Compound & Symmetry & Case & Method & Remark & Result & experiment \\
\hline
Ta3NbN5 & Cm & - & DFT-PBEsol & - & volume 11.0 Å³ per atom & - \\
hafnium trisulphide & P2_1/m & uniaxial strain ∥ [100]: +3% & DFT (LDA) & - & hole mass (harmonic mean over directions) 0.718 m_e; energy relative to the unstrained cell 6.264 meV/atom; uniaxial stress, positive in tension 3.405 GPa & - \\
W3Co2Al3 & P-62m & (11-20)-plane biaxial strain: -1.2% & r²SCAN+SOC & - & density of states within about 0.2 eV of the Fermi level 0.587 states/eV per atom; energy relative to the unstrained cell 3.580 meV/atom; mean in-plane stress, positive in tension -3.131 GPa & - \\
Ge2Al2S5 & P-3m1 & - & r²SCAN+rVV10 & - & volume 18.8 Å³ per atom & - \\
Kr & Fm-3m & - & HSE06+D3 & doubtful: two programs disagree under rVV10 & mean distance to the nearest neighbour 4.274 Å; lattice constant a 6.044 Å; mean distance from the Kr site to its 12 nearest neighbours 4.274 Å & a = 5.69 Å (solid, solid) \\
ScPt5As & P4/mmm & - & DFT-HSE06 & - & bulk modulus 213 GPa & - \\
CuCd2ScTe4 & I-42m & - & DFT-PBEsol & - & bulk modulus 47 GPa & - \\
RhCu2Al4 & Cmmm & - & DFT-PBEsol & - & density of states within about 0.2 eV of the Fermi level 0.248 states/eV per atom; shear modulus (Hill average) 85.48 GPa; Young's modulus (Hill average) 212.9 GPa; Poisson's ratio (Hill average) 0.245; longitudinal speed of sound in a polycrystal 6.694 km/s; transverse speed of sound in a polycrystal 3.888 km/s & - \\
Si9C7 & P3m1 & at 2 GPa & GFN1-xTB (tight binding) & - & density of states within about 0.4 eV of the Fermi level 0.176 states/eV per atom & - \\
Ba2ZnS3 & Pnma & (001)-plane biaxial strain: -0.8% & optB88-vdW & - & electron effective mass 0.54 electron masses & - \\
HfZrS3Se & Cm & - & HLE17 & - & computed band gap 1.13 eV & - \\
Zr2Ir3CuSi4 & P-4m2 & - & r²SCAN+SOC & - & density of states within about 0.2 eV of the Fermi level 0.387 states/eV per atom & - \\
Mo4InAlC2 & P-6m2 & - & PET-OMat-S (machine-learned potential) & - & bulk modulus 177 GPa & - \\
Ca8Li6AlCd & Cmmm & - & DFT-r2SCAN & - & density of states within about 0.4 eV of the Fermi level 0.734 states/eV per atom & - \\
ZnInPS & R3m & - & DFT-PBEsol & - & shear modulus (Hill average) 31.36 GPa; Young's modulus (Hill average) 81.73 GPa; elastic constant C11 117.5 GPa; elastic constant C12 47.13 GPa; elastic constant C13 41.07 GPa & - \\
Ga6NP5 & P3m1 & (0001)-plane biaxial strain: -0.5% & DFT-r2SCAN & - & strain normal to the (0001) plane 0.233 % & - \\
Pt2Al & Pnma & (100)-plane biaxial strain: +0.5% & DFT-r2SCAN & - & volume 14.7 Å³ per atom & - \\
C6H4BCl3N2Se & C2/m & at 1.5 GPa & PET-OMAD-S+D3(BJ) (machine-learned potential) & - & volume 12.2 Å³ per atom & C6H4BCl3N2Se (C2/m) at ambient pressure: volume 14.43 Å³/atom (296 K, diffraction) \\
Zr4N2O5 & I4cm & +1% biaxial strain in the (110) plane & DFT-PBEsol & without LO-TO splitting & highest zone-center phonon 744 cm⁻¹ & - \\
IrPd2 & Pnma & constrained to the CoPd2 lattice & optB88-vdW & - & computed band gap 0.00 eV & - \\
TiMoAs2 & Pmc21 & -2% uniaxial strain along [001] & DFT-r2SCAN & - & density of states within about 0.2 eV of the Fermi level 0.389 states/eV per atom; energy relative to the unstrained cell 3.926 meV/atom; uniaxial stress, positive in tension -3.600 GPa & - \\
Pb3Be2S5 & C2/m & - & N12 & - & electron effective mass 0.28 electron masses & - \\
PbSnMgSe3 & I4mm & - & DFT-HSE06 & - & electron effective mass 0.24 electron masses & - \\
CsAuHgSe2 & Cmme & - & DFT-PBEsol & - & bulk modulus 18 GPa & - \\